Computed values

CdI2-type Se2Sn, +1.5% shear strain between [11-20] and [1-100] by DD-r2SCANH → calculated energy gap 1.5 eV [experimental value: unstrained Se2Sn (1T layered hexagonal (trigonal), P-3m1): band gap = 1.0 eV (optical absorption)]
Ba2NiO6Te in Fm-3m by HSEsol (remark: not the ground state) → calculated energy gap 3.5 eV
Cu2GeS2Te2Zn in Fmm2, at 4 GPa by HISS → calculated energy gap 0.9 eV
rock-salt OSr in Fm-3m, +1.2% biaxial strain in the (110) plane by DFT-PBEsol → calculated energy gap 3.1 eV [experimental value: unstrained OSr (Fm-3m): band gap = 5.7 eV]
Ba2ZnH6 in P-3m1 by WC → calculated energy gap 1.3 eV
L12 Pd3Ti, +3% uniaxial strain along [111], other dimensions held by DFT-HSE06 → calculated energy gap 0.0 eV
LiSe2Zr in P-3m1, +1.5% uniaxial strain along [0001], other dimensions held by DFT-HSE06 → calculated energy gap 0.0 eV
LaRu2RhB2 in Cmmm by BLYP → calculated energy gap 0.0 eV